Computed values

## hexagonal Mn5Si3
OFR2 results
a: 6.845 angstrom
lattice parameter c: 4.740 angstrom
lab value: a = 6.91, c = 4.81 Å (hexagonal D8_8, 300 K)

## K3Cu3Th2S7 in Cmcm
PBE results
a: 4.074 angstrom
unit-cell edge length b: 14.430 angstrom
lattice parameter c: 24.729 angstrom